DFT results

hybrid DFT (HSE06) predicts that Na3FeCrV3O12 (No. 206) has a theoretical minimum vertical gap between the valence and conduction bands of 3.15 eV.
HSE06+D3 gives hexagonal GaTe (No. 194) a theoretical minimum vertical gap between the valence and conduction bands of 1.19 eV, a theoretical E_g^SOC of 0.64 eV, a crystal density of 5.73 g/cm3 and an energy relative to the most stable decomposition products of -63 meV per atom. In experiments on GaTe (P63/mmc), the smallest direct gap is 1.45 eV (film, optical transmission). In experiments on GaTe (monoclinic, C2/m), the density is 5.44 g/cm³.
hybrid DFT (HSE06) predicts that Zn4BeO5 (No. 36) has a theoretical minimum vertical gap between the valence and conduction bands of 3.26 eV, a crystal density of 5.46 g/cm3 and an energy relative to the most stable decomposition products of 35 meV per atom.
hybrid DFT (HSE06) predicts that Th3(BO3)4 (No. 220) has a theoretical minimum vertical gap between the valence and conduction bands of 4.68 eV and a theoretical E_g^SOC of 4.65 eV.
hybrid DFT (HSE06) gives BaSiF6 (No. 166) a theoretical minimum vertical gap between the valence and conduction bands of 10.17 eV.
hybrid DFT (HSE06) predicts that HgCd2BeO4 (No. 31) has a theoretical minimum vertical gap between the valence and conduction bands of 1.28 eV and a theoretical E_g^SOC of 1.27 eV.
r2SCAN+rVV10 gives BaAg2GeS4 (No. 23) a theoretical minimum vertical gap between the valence and conduction bands of 1.08 eV.
hybrid DFT (HSE06) gives RbCu3Te2 (No. 164) a theoretical minimum vertical gap between the valence and conduction bands of 2.16 eV and a theoretical E_g^SOC of 1.94 eV.
hybrid DFT (HSE06) gives Sn(OH)F (P212121) a theoretical minimum vertical gap between the valence and conduction bands of 3.90 eV and a theoretical E_g^SOC of 3.44 eV.
hybrid DFT (HSE06) gives LiYbYWO6 (No. 4) a theoretical minimum vertical gap between the valence and conduction bands of 1.36 eV.
hybrid DFT (HSE06) gives Cd3Sb2Br6 (R-3m) a theoretical minimum vertical gap between the valence and conduction bands of 0.88 eV and a theoretical E_g^SOC of 0.59 eV.
HSE06+D3 predicts that Lu2MgAl4Te4S6 (No. 164) has a theoretical minimum vertical gap between the valence and conduction bands of 2.91 eV, a theoretical E_g^SOC of 2.59 eV, a crystal density of 4.59 g/cm3 and an energy relative to the most stable decomposition products of 52 meV per atom.
hybrid DFT (HSE06) predicts that MgBeCl4 (No. 63) has a theoretical minimum vertical gap between the valence and conduction bands of 6.01 eV.
hybrid DFT (HSE06) gives MgScZrN3 (No. 151) a theoretical minimum vertical gap between the valence and conduction bands of 2.35 eV and a theoretical E_g^SOC of 1.57 eV.
hybrid DFT (HSE06) gives Ac2Ti3O9 (No. 164) a theoretical minimum vertical gap between the valence and conduction bands of 3.46 eV and a theoretical E_g^SOC of 3.30 eV.
hybrid DFT (HSE06) predicts that Ba2GeTe4 (No. 11) has a theoretical minimum vertical gap between the valence and conduction bands of 1.16 eV and a theoretical E_g^SOC of 0.95 eV.
hybrid DFT (HSE06) gives Gd10Lu3Sc3O24 (No. 146) a theoretical minimum vertical gap between the valence and conduction bands of 5.08 eV and a theoretical E_g^SOC of 4.95 eV.
hybrid DFT (HSE06) predicts that B25C6N25 (No. 1) has a theoretical minimum vertical gap between the valence and conduction bands of 2.80 eV, a crystal density of 1.89 g/cm3 and an energy relative to the most stable decomposition products of 38 meV per atom.
hybrid DFT (HSE06) gives KNbTeO6 (No. 149) a theoretical minimum vertical gap between the valence and conduction bands of 3.83 eV.
hybrid DFT (HSE06) predicts that RaSn2O5 (No. 15) has a theoretical minimum vertical gap between the valence and conduction bands of 2.93 eV, a theoretical E_g^SOC of 2.93 eV, a crystal density of 6.60 g/cm3 and an energy relative to the most stable decomposition products of 20 meV per atom.
hybrid DFT (HSE06) gives PbCdZn4BeIn8Se20 (P1) a theoretical minimum vertical gap between the valence and conduction bands of 1.29 eV.
hybrid DFT (HSE06) gives Ge2NbOF7 (No. 7) a theoretical minimum vertical gap between the valence and conduction bands of 4.47 eV and a theoretical E_g^SOC of 4.45 eV.
hybrid DFT (HSE06) gives Rb3Hg2F7 (No. 63) a theoretical minimum vertical gap between the valence and conduction bands of 3.13 eV.
hybrid DFT (HSE06) predicts that AgCuGaAlS4 (No. 82) has a theoretical minimum vertical gap between the valence and conduction bands of 2.67 eV.